Calculated properties

compound; space group; system; method; remark; result; measured
BiKLa; #139; shear strain of +4.5% between the [001] and [100] directions; DFT (PBE); -; "average DOS within approximately ±0.2 eV of the Fermi level 0.637 states/eV per atom; E_strained − E_unstrained 2.178 meV atom⁻¹; shear stress τ 0.371 GPa"; -
ordered Si0.5Sn0.5; #221; -; DFT (PBEsol); -; "average DOS within approximately ±0.2 eV of the Fermi level 0.553 states/eV per atom; mean Fermi speed 13.17 10⁵ m/s"; -
SnMoSe4; P2/m; -; r2SCAN meta-GGA; -; average DOS within approximately ±0.2 eV of the Fermi level 0.493 states/eV per atom; -
antiperovskite Cr3GaN; -; -; r2SCAN meta-GGA; -; average DOS within approximately ±0.2 eV of the Fermi level 0.920 states/eV per atom; -
S2Se2TaW; #187; -0.8% uniaxial strain parallel to [11-20]; DFT (PBE); -; average DOS within approximately ±0.2 eV of the Fermi level 0.447 states/eV per atom; -
CN2Nb2V; #5; keeping the TaNb2CN2 lattice; DFT (PBEsol); -; "average DOS within approximately ±0.2 eV of the Fermi level 0.578 states/eV per atom; direction-averaged ρλ 11.74 10⁻¹⁶ Ω m²"; -
NPa; #194; -; r2SCAN meta-GGA; -; "average DOS within approximately ±0.2 eV of the Fermi level 0.949 states/eV per atom; G_Hill 59.68 GPa; Hill Young's modulus EH 162.7 GPa; energy relative to the rock-salt phase 509.4 meV atom⁻¹; Poisson's ratio νH in the Hill approximation 0.363; aggregate compressional wave velocity VP 4.576 km s⁻¹"; -
NiRuSi4; #166; -; SCAN; -; average DOS within approximately ±0.2 eV of the Fermi level 0.339 states/eV per atom; -
HfN3NbZr; #44; keeping the ZrTiNbN3 lattice; DFT (PBEsol); -; average DOS within approximately ±0.2 eV of the Fermi level 0.313 states/eV per atom; -
C2N3Nb3Zr2; #160; (11-20) plane strained biaxially by -1%; r2SCAN meta-GGA; -; "average DOS within approximately ±0.2 eV of the Fermi level 0.322 states/eV per atom; E_strained − E_unstrained 4.309 meV atom⁻¹; half-trace of the in-plane stress tensor (compression negative) -5.927 GPa"; -
Al5Cu3Zn2; #8; -1.2% uniaxial strain parallel to [001]; DFT-LDA; -; "average DOS within approximately ±0.2 eV of the Fermi level 0.234 states/eV per atom; E_strained − E_unstrained 0.618 meV atom⁻¹; uniaxial stress (+ tensile, − compressive) -1.228 GPa"; -
Cr2GeI2Pb; -; 2D sheet; DFT (PBEsol); doubtful; "average DOS within approximately ±0.2 eV of the Fermi level 0.414 states/eV per atom; spin polarisation in the vicinity of the Fermi level 66.94 %"; -
MnSn2; #140; (100) plane strained biaxially by -1.5%; WC; -; "average DOS within approximately ±0.2 eV of the Fermi level 0.534 states/eV per atom; spin polarisation in the vicinity of the Fermi level -32.35 %; max. atomic spin moment ms 2.247 Bohr magnetons"; unstrained MnSn2 (tetragonal, I4/mcm): ordered moment 2.3 μB (for Mn, neutron diffraction)
N5Nb4V; #187; (0001) plane strained biaxially by +2%; DFT (PBEsol); -; "average DOS within approximately ±0.2 eV of the Fermi level 0.162 states/eV per atom; E_strained − E_unstrained 18.21 meV atom⁻¹; half-trace of the in-plane stress tensor (compression negative) 14.08 GPa"; -
BFeNi; #69; (100) plane strained biaxially by -1.5%; RPBE; -; "average DOS within approximately ±0.2 eV of the Fermi level 0.743 states/eV per atom; spin polarisation in the vicinity of the Fermi level -18.80 %; max. atomic spin moment ms 1.811 Bohr magnetons"; -
O4TaW; #65; (001) plane strained biaxially by +2%; DFT (PBE); -; "average DOS within approximately ±0.2 eV of the Fermi level 0.435 states/eV per atom; E_strained − E_unstrained 15.21 meV atom⁻¹; half-trace of the in-plane stress tensor (compression negative) 10.52 GPa"; -
IrNi2Si6; #71; -; optB86b-vdW; -; average DOS within approximately ±0.2 eV of the Fermi level 0.166 states/eV per atom; -
NiPdSi2; #31; (010) plane strained biaxially by -1.2%; DFT (PBEsol); -; "average DOS within approximately ±0.2 eV of the Fermi level 0.294 states/eV per atom; E_strained − E_unstrained 3.505 meV atom⁻¹; half-trace of the in-plane stress tensor (compression negative) -3.300 GPa"; -
Fe5Ni2Pt3; #123; -; TPSS; -; "average DOS within approximately ±0.2 eV of the Fermi level 0.646 states/eV per atom; spin polarisation in the vicinity of the Fermi level -50.62 %; max. atomic spin moment ms 2.976 Bohr magnetons"; -
BiMn; #194; -; DFT-LDA; -; "average DOS within approximately ±0.2 eV of the Fermi level 0.996 states/eV per atom; mean Fermi speed 3.166 10⁵ m/s; spin polarisation in the vicinity of the Fermi level -37.00 %; max. atomic spin moment ms 3.019 Bohr magnetons"; ordered moment 3.5 μB (single crystal, for Mn, 300 K, single-crystal neutron diffraction)
ordered Hf0.5Zr0.5Mo2; #216; -2% uniaxial strain parallel to [001]; DFT (PBE); -; "average DOS within approximately ±0.2 eV of the Fermi level 0.548 states/eV per atom; E_strained − E_unstrained 3.813 meV atom⁻¹; uniaxial stress (+ tensile, − compressive) -3.190 GPa"; -
AlCNbTi; #164; (0001) plane strained biaxially by +1.5%; DFT (PBEsol); -; "average DOS within approximately ±0.2 eV of the Fermi level 0.324 states/eV per atom; E_strained − E_unstrained 6.005 meV atom⁻¹; half-trace of the in-plane stress tensor (compression negative) 4.926 GPa"; -
Ge2PbSn; #115; +0.75% uniaxial strain parallel to [100]; DFT (PBE); -; "average DOS within approximately ±0.2 eV of the Fermi level 0.134 states/eV per atom; E_strained − E_unstrained 0.251 meV atom⁻¹; uniaxial stress (+ tensile, − compressive) 0.427 GPa"; -
SiTi; #65; (001) plane strained biaxially by +1.5%; DFT-LDA; -; "average DOS within approximately ±0.2 eV of the Fermi level 0.546 states/eV per atom; E_strained − E_unstrained 4.202 meV atom⁻¹; half-trace of the in-plane stress tensor (compression negative) 3.241 GPa"; -